Calculated properties

* CoNi3W8 (Pm-3m): PW91 calculated band gap 0.0 eV
* orthorhombic Ni₂Co₂Ti₃Si₅ (Pmm2, No. 25): WC DOS within ~0.4 eV of EF 0.396 states/eV per atom
* VWSe4 (P-6m2): GGA-PBE (remark: doubtful: it includes the strain energy of another functional's geometry) formation energy from the elements -0.6 eV/atom
* Ta3Mo5 (Pmmm): MACE-MPA-0 (machine-learned potential) V/N 17 Å³/atom
* tetragonal Zn₂SSe (P-4m2, No. 115), (001) plane strained biaxially by +0.75%: GGA-PBEsol calculated band gap 1.6 eV
* InGa4As5 (Imm2): mBJ calculated min. direct gap 0.894 eV; vs measured: Ga0.8In0.2As (alloy, F-43m): band gap 1.13 eV (film, 300 K, direct, epitaxial single crystal on (100) GaAs, n = 1e17 to 1e18 cm-3, electroreflectance)
* orthorhombic ZrHfSr₂O₆ (Amm2, No. 38), at 8 GPa: GGA-PBE maximum distance from Zr to its first-shell neighbors 2.067 angstrom, relative change in volume ΔV/V0 -4.698 %
* tetragonal SnCs₂GeI₆ (P4/m, No. 83), -2% strain applied along the [100] axis: HSE06@PBE calculated min. direct gap 0.635 eV; vs measured: SnCs2GeI6 (alloy, R3m): band gap 1.5 eV (film, optical absorption)